DFT results

DFT (r2SCAN) predicts that a neutral Si vacancy (next to 2 Ge and 2 Si) in Ge3Si5 (space group P-4m2) (Ge-rich case, periodic cell with 32 atoms) has a ΔEf of 3.34 eV.

hybrid DFT (HSE06) gives the Sc6TeO12(10-11) surface (space group R-3) (film 11.8 angstroms in thickness) a calculated energy gap of 4.73 eV.

hybrid DFT (HSE06) predicts that the (110) surface of MgAuIn (space group F-43m) (9.1 Å film) has a DOS within ~0.2 eV of EF of 0.323 states/eV per atom.

hybrid DFT (HSE06) predicts that a neutral Bi vacancy in YGeBi (space group Cmcm) (30-atom supercell) (remark: doubtful) has a DOS within ~0.4 eV of EF of 0.289 states/eV per atom.

DFT (r2SCAN) predicts that the (001) surface of Tl2ReCl2Br4 (space group C2/m) (17.7 Å film) (remark: not the ground state) has a specific surface energy of 0.08 J/m2.

hybrid DFT (HSE06) gives the CuBaBSe3(100) surface (space group C2/m) (film 5.1 angstroms in thickness) an IP of 4.56 eV.

Experiment gives ZnCo2O4 (Fd-3m) a band gap of 1.3 eV (film, x-ray photoemission and absorption with optical spectroscopy). r2SCAN+rVV10 predicts that a neutral Zn vacancy in ZnCo2O4 (space group Fd-3m) (28-atom cell) has a calculated largest gap near EF of 1.075 eV and a calculated ε(lowest unoccupied) − ε(highest occupied) of 0.000 eV.

hybrid DFT (HSE06) predicts that a 2D slab of SnW2S5Te (space group Cm) (2 layers thick) (remark: doubtful) has a CBM depth below vacuum of 5.38 eV.

DFT (r2SCAN) predicts that a neutral Sc vacancy in LaSc2O4 (space group Fd-3m) (56-atom cell) has an average nearest-neighbor outward relaxation at the defect site of 0.492 Å and a largest displacement of a host atom of 0.523 Å.

hybrid DFT (HSE06) predicts that the (110) surface of YbPdBi (space group F-43m) (7.0 Å film) has a DOS within ~0.2 eV of EF of 0.750 states/eV per atom.

DFT (r2SCAN) gives the PdIr2Fe(11-20) surface (space group R3m) (film 5.4 angstroms in thickness) a work function Φ of 4.95 eV.

N12 predicts that the Bi2In6Ni(10-10) surface (space group P-62m) (film 6.9 angstroms in thickness) (remark: doubtful: it includes the strain energy of another functional's geometry) has a specific surface energy of 0.34 J/m2.

hybrid DFT (HSE06) gives W incorporated on the Zr sublattice in TaZr3Ca4N8 (space group R-3m) (sublattice concentration 1/6) a DOS within ~0.4 eV of EF of 0.160 states/eV per atom.

HSEsol predicts that HoNaS2 (space group R-3m) (remark: not the ground state) has a calculated energy gap of 3.08 eV.

DFT (r2SCAN) gives Sr incorporated on the La sublattice in Co4LaCaGe4 (space group P4/mmm) (sublattice concentration 1/4) a lattice parameter along the a axis of 3.976 Å, a unit-cell parameter c of 10.46 Å, a mean distance between the dopant and its 16 nearest neighbours of 3.259 Å and an atomic volume change ΔΩ/Ω0 of 0.226 %.

DFT (PBEsol) gives the monoclinic Cu2SiS3(010) surface (film 16.6 angstroms in thickness) a nearest-neighbor distance averaged over all atoms of 2.164 Å, a film thickness (nucleus to nucleus) of 15.29 Å and a minimum nearest-neighbour distance of 2.091 Å.

In experiments on undoped AlCuCl4 (P-42c), the optical gap is 4.3 eV (powder, diffuse reflectance edge). hybrid DFT (HSE06) predicts that Zn incorporated on the Al sublattice in AlCuCl4 (space group I-4) (sublattice concentration 1/5) (remark: doubtful: it relaxed to a cell whose proportions differ from the given one's by over 8%) has a calculated largest gap near EF of 4.054 eV, a calculated ε(lowest unoccupied) − ε(highest occupied) of 0.107 eV, a total spin magnetic moment of the cell of 1 μ_B and a largest on-site spin moment of 0.201 μ_B.

DFT (r2SCAN) predicts that Ni4Co2Hf3Si6 (space group C2/m) has a DOS within ~0.4 eV of EF of 0.396 states/eV per atom, a spin polarization P close to the Fermi level of -6.87 % and a largest on-site spin moment of 1.015 μ_B.

DFT (PBEsol) predicts that TiRh6Al5 (space group Cmmm) has a heat of formation of -1.05 eV/atom.

HISS predicts that the InRhLa4(001) surface (space group C2/c) (film 11.2 angstroms in thickness) has a DOS within ~0.2 eV of EF of 0.800 states/eV per atom.

DFT (r2SCAN) predicts that Os incorporated on the Fe sublattice in FeV3Nb2 (space group R-3m) (sublattice concentration 1/4) has a lattice parameter along the a axis of 5.036 Å, a unit-cell parameter c of 12.03 Å, a mean distance between the dopant and its 6 nearest neighbours of 2.537 Å and an atomic volume change ΔΩ/Ω0 of 1.403 %.

DFT (PBEsol) predicts that Sb incorporated on the Nb sublattice (site 2 of 2) in V3Nb2HfN6 (space group P3m1) (sublattice concentration 1/8) has a DOS within ~0.4 eV of EF of 0.411 states/eV per atom.

PET-OMAD-S (machine-learned potential) predicts that W2TaZrC4 (space group P2_1/m) has a modulus of rigidity (Hill average) of 157.0 GPa, a Hill-averaged Young's modulus of 400.8 GPa, a polycrystalline Poisson's ratio ν (Hill average) of 0.276, a vL (polycrystal) of 6.239 km s⁻¹, a vt (polycrystal) of 3.470 km s⁻¹ and a θD from elastic constants of 518.1 K.

DFT (PBEsol) predicts that Rb3CrH6 (space group Fm-3m) (remark: without LO-TO splitting) has a highest optical phonon frequency at Γ of 1600 1/cm.

hybrid DFT (HSE06) predicts that W incorporated on the Mo sublattice (site 3 of 3) in CrMo7N8 (space group P3m1) (sublattice concentration 1/14) has a DOS within ~0.4 eV of EF of 0.287 states/eV per atom.

DFT (PBEsol) predicts that Sc5SbSe4 (space group Immm) has a bulk elastic modulus of 86 GPa.

hybrid DFT (HSE06) predicts that the In6Ni3Pd(11-20) surface (space group P3m1) (film 8.8 angstroms in thickness) (remark: doubtful: it includes the strain energy of another functional's geometry) has a specific surface energy of 1.01 J/m2.

DFT (PBEsol) predicts that Cs2Ge3Te5 (space group C2/m) has a bulk elastic modulus of 19 GPa.

MACE-MPA-0 (machine-learned potential) gives Au3Ag3Ti4 (space group Cmmm) a Γ-point frequency of the computational cell's topmost phonon branch of 219.9 1/cm.

hybrid DFT (HSE06) predicts that N incorporated on the O sublattice (2-fold site) in Rh2PtCdO6 (space group Cmmm) (sublattice concentration 1/24) has a DOS within ~0.4 eV of EF of 0.222 states/eV per atom.

DFT (r2SCAN) gives the (110) surface of BaCuAs (space group I41md) (7.8 Å film) a CBM depth below vacuum of 2.70 eV.

DFT (r2SCAN) predicts that P incorporated on the S sublattice in Pb4SSe2Te (space group P4/mmm) (sublattice concentration 1/4) has a lattice parameter along the a axis of 4.401 Å, a unit-cell parameter c of 12.38 Å, a mean distance between the dopant and its 6 nearest neighbours of 2.956 Å and an atomic volume change ΔΩ/Ω0 of -0.928 %.